Computed values

compound  space group  case  functional  remark  result  observed
NiAs-type PtSn  -  [1-100] axis strained by +2%, remaining dimensions unchanged  DFT (PBEsol)  -  average nearest-neighbor distance ⟨dNN⟩ 2.741 Å; minimum first-shell distance around Sn 2.762 Å; longest center-to-vertex distance in the Sn coordination polyhedron 2.766 Å  -
C2SiZr  P63mc, hexagonal  -0.75% (0001) biaxial strain  GLLB-SC  -  effective mass of electrons 0.56 mₑ  -
Cl2IK3  P-6m2, hexagonal  external pressure of 6 GPa  DFT (LDA)  -  calculated direct band gap 3.178 eV  -
wurtzite CdTe  -  external pressure of 1 GPa  WC  -  wavenumber of the lowest-lying optical phonon at the Brillouin zone centre (negative if imaginary) 18.56 cm⁻¹  -
CuLiS  P63/mmc, hexagonal  +2% (0001) biaxial strain  DFT (r2SCAN)  without LO-TO splitting  highest phonon wavenumber at q = 0 (without LO–TO splitting) 356 cm⁻¹  -
antifluorite Li2Te  -  under uniaxial strain of -4.5% in the [001] direction  DFT (PBEsol)  -  V/N 21.9 A^3/atom  unstrained Li2Te (Fm-3m): volume = 22.93 Å³/atom (diffraction)
KLiN2Sn  P-4m2, tetragonal  +1% (100) biaxial strain  DFT (PBEsol)  -  V/N 17.3 A^3/atom  -
Ag3Au3Sn2  Pmm2, orthorhombic  external pressure of 10 GPa  revPBE  -  electronic density of states near the Fermi level (within about 0.2 eV) 0.294 states/eV per atom  -
Ni3Ag3In2  Pm  -  DFT (PBE)  -  V/N 16.0 A^3/atom  -
CoFe2Ni  P2/m, monoclinic  -1.6% (100) biaxial strain  DFT (PBE)  -  electronic density of states near the Fermi level (within about 0.2 eV) 0.951 states/eV per atom; spin polarization near the Fermi level -66.95 %; maximum local spin moment 2.593 μB; ΔE vs. the undeformed cell 8.174 meV atom⁻¹; half-trace of the in-plane stress tensor (compression negative) -7.057 GPa  -
ZrTiPd2Sn2  P-4m2  -  GW (G0W0 from PBE)  -  calculated band-gap energy 0.58 eV  -
SnCuO2  P4/nmm  -  PBE+D3(BJ)  -  density 6.177 g cm⁻³; average nearest-neighbor distance ⟨dNN⟩ 2.024 Å; lattice parameter along the a axis 3.826 Å; ⟨d⟩ from the Cu site to its 4 NNs 1.953 Å  -